We ran r2SCAN on Bi3CuSm5 [Pnma] and found that its volume per atom is 29.7 Å3/atom. When SbBr4Cl [P-1] is calculated with r²SCAN+D4, the calculated density is 4.14 g cm⁻³. We ran r2SCAN on MnYbSi [P4/nmm] and found that its maximum magnetic moment on an individual atom is 3.59 Bohr magnetons, its magnetization is 0.00 T, its Fermi-level spin polarization magnitude is 0.0 % and its magnetic energy difference ΔE = E_other − EFM (lowest-energy other order) is -231 meV per magnetic atom. Experimentally, PbBa2O4 (I4/mmm) has a volume of 17.53 Å³/atom (diffraction). When K2NiF4-type PbBa2O4 is calculated with PBE, the volume per atom is 18.3 Å3/atom. When Fe5CuS8 [C2] is calculated with r2SCAN, the net magnetization is 0.36 μB/atom. We ran r2SCAN on K3NdIr2O9 [P-3m1] (remark: 4f moments left out) and found that its net magnetization is 0.00 μB/atom. When Ag3SbS4 [I-42m] is calculated with r²SCAN+rVV10, the calculated density is 5.00 g cm⁻³ and the cohesive energy per atom is 3.23 eV/atom. When βII-ZnLi2SiO4 (start: r²SCAN) is calculated with G0W0@r²SCAN, the smallest direct quasiparticle gap from G0W0 on top of r2SCAN is 7.20 eV and the r2SCAN-based G0W0 direct–fundamental gap difference is 0.04 eV. In the lab, NbS2 (R3m) shows a density of 4.4 g/cm³ (rhombohedral, 298 K). We ran optB86b-vdW on 3R-NbS2 [R3m] and found that its calculated density is 4.50 g cm⁻³, its formation energy with respect to competing phases is 6 meV per atom and its electronic density of states at the Fermi level N(EF) is 0.93 per eV per atom. Experimentally, CdI2 (P3m1) has a volume of 35.45 Å³/atom (diffraction). We ran r²SCAN+rVV10 on 4H-CdI2 [P63mc] and found that its volume per atom is 35.9 Å3/atom. We ran r²SCAN+rVV10 on MnZnS2 [P3m1] and found that its calculated density is 3.78 g cm⁻³, its formation energy with respect to competing phases is 18 meV per atom and its cohesive energy per atom is 3.85 eV/atom. We ran HSE06 on AlMg2Si2N5 [Cc] and found that its calculated Eg is 4.98 eV.